We ran r²SCAN on Li₅InO₄ (space group C2/m, monoclinic) (remark: without LO-TO splitting) and found that its highest phonon wavenumber at q = 0 (without LO–TO splitting) is 651 cm^-1.

We ran GGA-PBEsol on YTlPbI₆ (space group P312, trigonal) (remark: without LO-TO splitting) and found that its highest phonon wavenumber at q = 0 (without LO–TO splitting) is 158 cm^-1.

When TiSnO4 (space group I-4m2) is calculated with GGA-PBEsol (remark: without LO-TO splitting), the highest phonon wavenumber at q = 0 (without LO–TO splitting) is 761 cm^-1.

We ran HSE on BaCu₂As₂ (space group P4/mmm, tetragonal) (with the lattice vectors of BaPd₂As₂) (remark: without LO-TO splitting) and found that its highest phonon wavenumber at q = 0 (without LO–TO splitting) is 147 cm^-1.

When Ti5MoCo4 (space group P4/mmm) (+1.5% biaxial strain in the (110) plane, other dimensions held) is calculated with EAM (force field) (remark: without LO-TO splitting), the highest phonon wavenumber at q = 0 (without LO–TO splitting) is 260 cm^-1.

When ordered Sr₂Al₀.₅Ga₁.₅O₅ (space group Fmm2, orthorhombic) (with the lattice vectors of Ca₄AlGa₃O₁₀) is calculated with GGA-PBEsol (remark: without LO-TO splitting), the highest phonon wavenumber at q = 0 (without LO–TO splitting) is 833 cm^-1.

When TaTi2W3 (space group Amm2) is calculated with HSE (remark: without LO-TO splitting), the highest phonon wavenumber at q = 0 (without LO–TO splitting) is 271 cm^-1.

We ran GGA-PBEsol on KAgO₂ (space group C2/c, monoclinic) (biaxially strained by +1% in the (001) plane) (remark: without LO-TO splitting) and found that its highest phonon wavenumber at q = 0 (without LO–TO splitting) is 590 cm^-1.

We ran GGA-PBEsol on Ca4ZnIn (space group P4/mmm) (remark: without LO-TO splitting) and found that its highest phonon wavenumber at q = 0 (without LO–TO splitting) is 179 cm^-1.

When Hf₄TaW₃Si₄ (space group I4̄2m, tetragonal) is calculated with r²SCAN (remark: without LO-TO splitting), the highest phonon wavenumber at q = 0 (without LO–TO splitting) is 376 cm^-1.

We ran MACE-MPA-0+D3(BJ) (machine-learned potential) on ordered Cd₀.₂Zn₀.₈Se₀.₈Te₀.₂ (space group Imm2, orthorhombic) (at 0.5 GPa) (remark: without LO-TO splitting) and found that its highest phonon wavenumber at q = 0 (without LO–TO splitting) is 234 cm^-1.

When B₄P₂AsSb (space group Pmm2, orthorhombic) (at 5 GPa) is calculated with r²SCAN (remark: without LO-TO splitting), the highest phonon wavenumber at q = 0 (without LO–TO splitting) is 768 cm^-1.

When Ti₆N (space group P3̄1m, trigonal) is calculated with LDA (remark: without LO-TO splitting), the highest phonon wavenumber at q = 0 (without LO–TO splitting) is 596 cm^-1.

When NiNbTe (space group P3m1, trigonal) is calculated with BEEF-vdW (remark: without LO-TO splitting), the highest phonon wavenumber at q = 0 (without LO–TO splitting) is 213 cm^-1.

When Cu₂Bi₂O₂SSe (space group P4mm, tetragonal) (uniaxial strain ∥ [001]: -2.4%) is calculated with r2SCAN+D3(BJ) (remark: without LO-TO splitting), the highest phonon wavenumber at q = 0 (without LO–TO splitting) is 432 cm^-1.

When Ag₂MgSiTe₄ (space group I4̄2m, tetragonal) is calculated with GGA-PBEsol (remark: without LO-TO splitting), the highest phonon wavenumber at q = 0 (without LO–TO splitting) is 347 cm^-1.

When titanium orthosilicate (space group Cmmm, orthorhombic) is calculated with r²SCAN (remark: without LO-TO splitting), the highest phonon wavenumber at q = 0 (without LO–TO splitting) is 874 cm^-1.

We ran GGA-PBEsol on Pb2SeTe (space group Pmm2) (+1.6% uniaxial strain along [010]) (remark: without LO-TO splitting) and found that its highest phonon wavenumber at q = 0 (without LO–TO splitting) is 84 cm^-1.

When YRu2P2 (space group I4/mmm) (+2.25% shear strain between [100] and [001]) is calculated with r²SCAN (remark: without LO-TO splitting), the highest phonon wavenumber at q = 0 (without LO–TO splitting) is 415 cm^-1.

When rutile SnO2 (space group P42/mnm) is calculated with rigid-ion Morse (force field) (remark: without LO-TO splitting), the highest phonon wavenumber at q = 0 (without LO–TO splitting) is 857 cm^-1. In the lab, it shows a highest zone-centre phonon of 773 cm⁻¹ (rutile (cassiterite), Raman).

We ran r²SCAN on ScZrTaO6 (space group P42nm) (+2.4% biaxial strain in the (001) plane) (remark: without LO-TO splitting) and found that its highest phonon wavenumber at q = 0 (without LO–TO splitting) is 794 cm^-1.

When Hf₂RuPd (space group Fm3̄m, cubic) is calculated with WC (remark: without LO-TO splitting), the highest phonon wavenumber at q = 0 (without LO–TO splitting) is 157 cm^-1.

We ran r²SCAN on zirconium(IV) selenide (space group Pbca, orthorhombic) (remark: without LO-TO splitting) and found that its highest phonon wavenumber at q = 0 (without LO–TO splitting) is 264 cm^-1.

We ran GGA-PBEsol on BaMg₂S₃ (space group P3̄m1, trigonal) (remark: without LO-TO splitting) and found that its highest phonon wavenumber at q = 0 (without LO–TO splitting) is 342 cm^-1.

We ran HSE on In₂B₂P₃As (space group P4̄m2, tetragonal) (remark: without LO-TO splitting) and found that its highest phonon wavenumber at q = 0 (without LO–TO splitting) is 679 cm^-1.

We ran r2SCAN+rVV10 on HfMo₄Se₁₀ (space group P3̄m1, trigonal) (remark: without LO-TO splitting) and found that its highest phonon wavenumber at q = 0 (without LO–TO splitting) is 299 cm^-1.

When MnNiIrPt (space group Pmmm, orthorhombic) is calculated with GGA-PBEsol (remark: without LO-TO splitting), the highest phonon wavenumber at q = 0 (without LO–TO splitting) is 250 cm^-1.

When nickel disilicide (space group Fm3̄m, cubic) (+6.75% [110]/[001] shear strain) is calculated with LDA (remark: without LO-TO splitting), the highest phonon wavenumber at q = 0 (without LO–TO splitting) is 358 cm^-1.

When SnPb₅S₆ (space group P3̄1m, trigonal) is calculated with GGA-PBEsol (remark: without LO-TO splitting), the highest phonon wavenumber at q = 0 (without LO–TO splitting) is 238 cm^-1.

We ran PET-OMat-S+D3(BJ) (machine-learned potential) on ordered Mg₀.₂₅Zn₀.₇₅Se₀.₅Te₀.₅ (space group P3m1, trigonal) (at 2 GPa) (remark: without LO-TO splitting) and found that its highest phonon wavenumber at q = 0 (without LO–TO splitting) is 335 cm^-1.

We ran GGA-PBEsol on K₂NiCl₄ (space group P4/mmm, tetragonal) (remark: without LO-TO splitting) and found that its highest phonon wavenumber at q = 0 (without LO–TO splitting) is 372 cm^-1.

We ran PET-OMAD-S (machine-learned potential) on Mg₄IrCuSn₂ (space group P6̄m2, hexagonal) (remark: without LO-TO splitting) and found that its highest phonon wavenumber at q = 0 (without LO–TO splitting) is 290 cm^-1.